Simulation summary

## beta-YF3
r²SCAN results
mean static permittivity: 10.7
mean polar phonon: 56 meV
mean phonon: 34 meV
experiment: static permittivity = 8.573 (along a, 295 K, polarized infrared reflectance)

## ordered In0.75Al0.25Sb (P-43m)
r²SCAN results
mean static permittivity: 15.2
mean polar phonon: 24 meV
mean phonon: 17 meV

## CaWO4 (I41/a)
r²SCAN results
mean static permittivity: 10.4
mean polar phonon: 59 meV
mean phonon: 46 meV
experiment: static permittivity = 10 (ceramic, microwave frequency, sintered 1150 C)

## beta-Ba2TiO4
r²SCAN results
mean static permittivity: 14.5
mean polar phonon: 45 meV
mean phonon: 36 meV

## ordered MgSe0.5S0.5 (R-3m)
r²SCAN results
mean static permittivity: 16.3
mean polar phonon: 44 meV
mean phonon: 24 meV

## BeP2 (C2/c)
r²SCAN results
mean static permittivity: 9.3
mean polar phonon: 71 meV
mean phonon: 49 meV

## β-Ge3N4 (P63/m)
r²SCAN results
mean static permittivity: 9.4
mean polar phonon: 81 meV
mean phonon: 59 meV
experiment: Ge3N4 (amorphous): static permittivity = 8 (CVD film)

## cristobalite-type BPO4 (I-4)
r²SCAN results
mean static permittivity: 4.8
mean polar phonon: 134 meV
mean phonon: 81 meV